DFT results

KTaO3 [Pm-3m], +1.5% uniaxial strain along [110] by ωB97X -> computed minimum direct energy gap 8.991 eV; vs expt.: unstrained KTaO3 (Pm-3m): smallest direct gap = 4.35 eV (single crystal, spectroscopic ellipsometry)
In2Sc2Zr [I4/mmm] by r2SCAN meta-GGA -> cell volume per atom 23 Å³ per atom
Sn2SiGe4C [Cm] by HSE06 hybrid DFT (remark: doubtful: it includes the strain energy of another functional's geometry) -> excess enthalpy over a mechanical mixture of Cmm2 Sn2Si5C and Cmm2 Sn2Ge5C -13.89 meV per atom
K2Rb2SeSO6 [P3m1] by DFT (PBEsol) -> Hill shear modulus 8.67 GPa, Hill Young's modulus EH 23.43 GPa, c11 48.23 GPa, c12 23.12 GPa, c13 17.10 GPa, c33 32.30 GPa
ordered In0.4Ga0.4Al0.2As0.8P0.2 [Cm] by r2SCAN meta-GGA (remark: doubtful) -> static dielectric constant κ 13
ordered Ga0.75Al0.25P0.25As0.75 [R3m] by r2SCAN meta-GGA -> lowest ω_opt(Γ) (< 0 if imaginary) 53.88 1/cm
B3AlN3As [Cm] by HISS (remark: doubtful) -> computed bandgap 0.9 eV
RbPtO6I [P312], -1.6% (11-20) biaxial strain by r2SCAN meta-GGA -> static dielectric constant κ 7
BaAg2SnS3Se [P1] by AM05 -> average electron effective mass 0.27 m₀
FrBiN2 [Fd-3m] by r2SCAN meta-GGA -> ρ 6.985 g cm⁻³, ⟨dNN⟩ 2.544 Å, unit-cell edge length a 9.564 Å, average distance from the Bi site to its 4 nearest neighbors 2.071 Å
CsZnTlF4 [I4mm], uniaxial [001] strain of +2% by optB88-vdW -> cell volume per atom 18 Å³ per atom
zincblende MgSe, under 1.5 GPa by r²SCANh -> computed bandgap 4.0 eV; vs expt.: MgSe (zinc blende, F-43m) at ambient pressure: band gap = 4.05 eV (300 K)